At the PBE level, a neutral Te vacancy in a sheet of MoSTe (36-atom cell) (remark: doubtful) shows an ionization potential of 4.44 eV.
At the PBE level, the 2H-SiGe (11-20) surface (9.9 Å thick hydrogen-passivated film) shows a film thickness t between the outermost non-hydrogen atom centers of 7.817 Å and a closest contact distance among atoms other than hydrogen of 2.402 Å.
According to PBE, zinc substituting for gallium in CuGaSe2 (copper gallium diselenide) (space group P-4m2) (sublattice concentration 1/8) (remark: doubtful: it includes the strain energy of another functional's geometry) has a substitution energy of -0.02 eV.
According to LDA, a neutral silicon antisite on the germanium site (next to 1 Ir, 5 Ni and 2 Si) in IrNi7Ge2Si6 (space group Pm) (32-atom supercell) has a density of states within about 0.4 eV of the Fermi energy of 0.299 states/eV per atom.
At the PBE level, the CoNiAs2 (11-20) surface (space group P-3m1) (thickness t = 3.6 Å) shows a workfunction of 4.78 eV.
According to PBEsol, the MnAu2 (001) surface (space group I4/mmm) (thickness t = 12.9 Å) has an average nearest-neighbour interatomic distance of 2.736 Å, a z_max − z_min of the slab's atomic positions of 11.42 Å and a min. internuclear distance of 2.726 Å.
At the HSE06@PBE level, the Ag2AlGaAs2I2 (100) surface (space group C2) (thickness t = 12.3 Å) shows a calculated Eg (direct) of 1.653 eV.
At the PBEsol level, the Mg5S4Te (100) surface (space group I-4m2) (thickness t = 6.2 Å) shows a calculated band gap of 1.81 eV.
At the HSE06@PBE level, a 2D sheet of HfSnSe4 (space group C2/m) (1 layer thick) shows a calculated Eg (direct) of 1.757 eV.
According to LDA, a neutral aluminum vacancy defect (site 2 of 2) in GaAl3N4 (space group C222) (32-atom supercell under -2.4% (110) biaxial strain ({100} of the parent cubic lattice)) (remark: doubtful: the moment doesn't fit the electron count, so bands are partly filled on this k-mesh) has a calculated width of the largest electronic gap close to EF of 2.319 eV and a calculated energy separation between the highest filled and lowest empty states of 0.000 eV. When GaAl3N4 (alloy, P63mc) is measured, the band gap is 5.2 eV (film, doped, 295 K, photoluminescence).
At the PET-OMat-S (machine-learned potential) level, LaAsO3 (space group P2_1/m) shows a volume per atom of 14.5 Å3/atom.
At the PW91 level, the TiIrSi2 (100) surface (space group Pmn2_1) (thickness t = 5.9 Å) shows a density of states within about 0.2 eV of the Fermi energy of 0.628 states/eV per atom.